crystal  symmetry  expt.  theory  atomic volume [Å3/atom]
cubic Bi12SiO20  #197  volume 15.63 Å³/atom (diffraction)  LDA  14.9
tetragonal KHF2  -  volume 13.68 Å³/atom (diffraction)  rev-vdW-DF2  13.5
zircon-type ZrSiO4  -  volume 10.99 Å³/atom (diffraction)  r2SCAN+D3  10.9
beta-GaS  P63/mmc  volume 21.57 Å³/atom (diffraction)  r²SCAN  22.6
orthorhombic InYBa2Se5  #36  volume 29.37 Å³/atom (153 K, diffraction)  vdW-DF-cx  29.0
hexagonal Ni2P  -  volume 11.17 Å³/atom (diffraction)  rev-vdW-DF2  11.1
β-AlK3F6  -  -  HSE  15.5
monoclinic Ta2Ba3Se9  #14  volume 28.37 Å³/atom (273 K, diffraction)  revPBE+D3  27.4
hexagonal CrH  -  -  GGA-PBEsol  6.5
monoclinic Na2Zn3Se4O12  #15  volume 14.16 Å³/atom (293 K, diffraction)  r2SCAN+D4  13.8
triclinic Cs2In2Te6O16  #2  volume 17.95 Å³/atom (298 K, diffraction)  r2SCAN0  18.2
orthorhombic InLiS2  -  volume 22.43 Å³/atom (diffraction)  GGA-PBE  23.4
ZnIn2Te4  I-4  -  LAK  36.5
cubic perovskite ZrCaO3  -  volume 12.99 Å³/atom (diffraction)  BLYP  14.5
CrB-type YSi  Cmcm  -  B3LYP  22.1
monoclinic CrCl3  #12  CrCl3 (P3212): volume 22.60 Å³/atom (diffraction)  vdW-DF2  24.2
orthorhombic In4Ba5Te4S7  #44  volume 31.43 Å³/atom (293 K, diffraction)  r²SCAN  32.4
monoclinic BiTl2P2S7  #15  volume 25.30 Å³/atom (175 K, diffraction)  GGA-PBEsol  25.3
FeB-type HfSi  -  volume 16.97 Å³/atom (diffraction)  GGA-PBEsol  16.7
orthorhombic EuLiPSe4  #40  -  LDA  23.1
KOH  P21/c  volume 14.04 Å³/atom (diffraction)  optB86b-vdW  13.5
BaCrO4  Pnma  volume 15.38 Å³/atom (diffraction)  vdW-DF3-opt2  15.2
monoclinic ZrSe3  #11  volume 23.74 Å³/atom (diffraction)  OFR2  24.1
tetragonal Hg6Cs2S7  #102  volume 27.62 Å³/atom (215 K, diffraction)  revTPSS  28.1